crystal  symmetry  method  volume [Å³/atom]  experiment
RbAgNpSe3  Cmcm  r²SCAN+rVV10  28.2  -
Y8Zn2In  C2/m  r²SCAN  27.9  -
KPbYCl$_{6}$  No. 163  r²SCAN+rVV10  31.7  -
V$_{12}$AuAl$_{3}$  No. 47  r²SCAN  14.1  -
C$_{12}$H$_{6}$F$_{2}$N$_{2}$O$_{2}$  No. 2  r²SCAN+rVV10  10.1  volume 10.90 Å³/atom (293 K, diffraction)
Sc5CoPd4  P4/mmm  r²SCAN  17.4  -
ordered Zr$_{0.5}$Ti$_{0.5}$Al  No. 123  r²SCAN  17.8  -
Ca$_{2}$Ag$_{3}$Sn$_{4}$  No. 69  r²SCAN  24.3  -
Mg3Pd2Pt  P-3m1  r²SCAN  15.6  -
Yb$_{2}$RhIrO$_{6}$  No. 12  r²SCAN  11.1  -
Sr$_{3}$PoO$_{6}$  No. 14  r²SCAN  15.8  -
Cs$_{2}$B$_{12}$Cl$_{12}$  No. 202  r²SCAN+rVV10  24.1  -
Y$_{3}$Zr$_{3}$RuBi$_{2}$  No. 189  r²SCAN+rVV10  25.4  -
LaAg$_{8}$Al$_{4}$  No. 139  r²SCAN  18.1  -
NaPdF$_{4}$  No. 14  r²SCAN  13.6  -
Ba$_{2}$UNpO$_{6}$  No. 12  r²SCAN+U  17.2  -
ordered PtSb$_{0.75}$As$_{0.25}$  No. 187  r²SCAN  20.2  -
GeIrTe  No. 14  r²SCAN  20.3  -
Pt$_{2}$TiSn  No. 63  r²SCAN  17.5  -
LiTaTe3O12  P1  r²SCAN  11.5  -
C$_{3}$H$_{7}$NO  No. 2  r²SCAN+rVV10  7.9  -
rhombohedral Mn3YBa4O12  R-3m, no. 166  r²SCAN+U  13.9  -
Co2NiPd8  C2/m  r²SCAN  14.1  -
Nb$_{3}$Te$_{2}$  No. 11  r²SCAN  22.6  -